Calculated properties

* Cd₂MnOF₄ (space group Cmcm): PBE+U total magnetic moment per atom 0.62 μ_B/atom
* Mg₄MnO₅ (space group R-3m): MS2 total magnetic moment per atom 0.50 μ_B/atom
* Co₃Cu₃Sn₂ (space group R3m): PBE total magnetic moment per atom 0.41 μ_B/atom
* L10 iron palladium: PBE total magnetic moment per atom 1.61 μ_B/atom; vs expt.: Fe0.5Pd0.5 (alloy, Fm-3m): saturation moment per atom = 1.586 μB
* HfCoNiSi2 (space group I-4m2): PBE total magnetic moment per atom 0.18 μ_B/atom
* WNb₂Mo₃Co₇ (space group R3m): PW91 total magnetic moment per atom 0.16 μ_B/atom
* AlVO₃ (space group R3c): r2SCAN total magnetic moment per atom 0.40 μ_B/atom
* RuV₂NbO₈ (space group Cm): PBEsol total magnetic moment per atom 0.08 μ_B/atom
* Mo₃ReS₄Se₄ (space group P3m1): PBE+D3(BJ) total magnetic moment per atom 0.04 μ_B/atom
* CaFe₂ZrO₆ (space group R32): BLYP total magnetic moment per atom 0.58 μ_B/atom
* OsNi₂GaO₆ (space group P2₁/c): PBE+U total magnetic moment per atom 0.00 μ_B/atom
* FePdNi₆ (space group P4/mmm): PBEsol total magnetic moment per atom 0.83 μ_B/atom
* MoCrSb₄ (space group P2): PBE total magnetic moment per atom 0.00 μ_B/atom
* FeCoPdAu (space group Pmmm): PBE total magnetic moment per atom 1.30 μ_B/atom
* HfVO₄ (space group P-42₁m), under biaxial strain of -2% in the (001) plane: PBE total magnetic moment per atom 0.17 μ_B/atom
* Fe₄C (space group P-43m): AM05 total magnetic moment per atom 1.67 μ_B/atom
* FeNbSe₄ (space group P-6m2), under biaxial strain of -2.4% in the (0001) plane: rev-vdW-DF2 total magnetic moment per atom 0.25 μ_B/atom
* gamma′-TiCo₃: PBEsol total magnetic moment per atom 0.59 μ_B/atom
* MnNbP2 (space group P-3m1): PBE total magnetic moment per atom 0.49 μ_B/atom
* MnVAs₂Br₂ (space group Pm), P = 1.5 GPa: LDA total magnetic moment per atom 0.55 μ_B/atom
* Pr₂MgSnO₆ (space group P4/mmm), P = 10 GPa: PBEsol total magnetic moment per atom 0.40 μ_B/atom
* MnFe₂ (space group C2/m): WC total magnetic moment per atom 0.00 μ_B/atom
* PbFe₂OS₂ (space group Pmmn): SCAN total magnetic moment per atom 1.31 μ_B/atom
* MnFeCoPt (space group Pmm2): PBEsol total magnetic moment per atom 0.00 μ_B/atom
* Mn₃Co₂O₅ (space group R-3m): LDA total magnetic moment per atom 1.85 μ_B/atom
* FeCo₃ (space group Cmmm), under biaxial strain of -1.2% in the (001) plane: PBEsol total magnetic moment per atom 1.83 μ_B/atom
* CoBC (space group P-6m2): LAK total magnetic moment per atom 0.65 μ_B/atom
* bcc iron: PBE total magnetic moment per atom 2.19 μ_B/atom; vs expt.: saturation moment per atom = 2.22 μB (from saturation magnetisation)
* MnZnO₃ (space group R32), under biaxial strain of -3% in the (0001) plane: PBEsol total magnetic moment per atom 0.00 μ_B/atom
* Fe₅Co₃ (space group Im-3m), under biaxial strain of +3% in the (111) plane, other dimensions fixed: PBEsol total magnetic moment per atom 2.31 μ_B/atom
* Hg₃NiF₈ (space group Cmcm): PBE+U total magnetic moment per atom 0.00 μ_B/atom
* YMn₄Ni₃O₁₂ (space group Im-3): PBE+U total magnetic moment per atom 0.35 μ_B/atom